Simulation summary

GGA-PBE gives Cu (Fm-3m) a density ρ of 8.83 g/cm³, an energy relative to the most stable decomposition products of -1 meV atom⁻¹, an E_coh of 3.52 eV atom⁻¹ and a total DOS at the Fermi energy of 0.31 per eV per atom. Measurements on it find a density of 8.96 g/cm³ (cubic, 298 K) and a cohesive energy of 337 kJ/mol (fcc, 0 K).
r²SCAN gives Ag5Fe3Ga2S10 (Pm) a calculated band gap of 0.84 eV.
DD-r2SCANH with spin-orbit coupling gives lanthanum orthoborate (R-3c) a DD-r2SCANH minimum direct gap minus fundamental gap of 0.00 eV.
r²SCAN predicts that NaCaPuF6 (P3) has a density ρ of 5.99 g/cm³, an energy relative to the most stable decomposition products of 5 meV atom⁻¹ and an E_coh of 5.23 eV atom⁻¹.
r²SCAN gives LiCoSCl (I212121) a volume of 20.1 Å³/atom.
TASK predicts that MgIn2S4 (Fd-3m) has a calculated energy difference ΔEg between the smallest direct and fundamental band gaps in TASK of 0.00 eV.
GGA-PBE predicts that K2IrAs2 (Amm2) has a heat of formation of -0.31 eV atom⁻¹.
GGA-PBE gives EuMnCl4 (Cmcm) a net spin moment of 0.33 μB per atom.
r2SCAN+rVV10 predicts that ZnCr2O2Cl4 (P21/c) has a heat of formation of -1.82 eV atom⁻¹.
r2SCAN+U predicts that ordered Na0.5Li0.5FeO2 (Cm) has a largest site-resolved magnetic moment of 4.00 μB, a μ_0M_s of 0.00 T and an energy change from FM to the most stable non-FM ordering of -1 meV per magnetic atom.
the learned potential PET-MAD, at its own relaxed structure and not DFT's gives NbPS (Immm) a mean atomic volume of the MLFF-optimized structure of 16.29 Å³/atom, a ML-potential energy of formation for structures optimised with the same potential of -0.953 eV atom⁻¹ and a ML-potential decomposition energy (negative if stable, all structures relaxed with the same potential) of 44 meV atom⁻¹. Experiment gives it a volume of 16.08 Å³/atom (diffraction).
r²SCAN predicts that ScMn6Ge6 (P6/mmm) has a net spin moment of 0.00 μB per atom.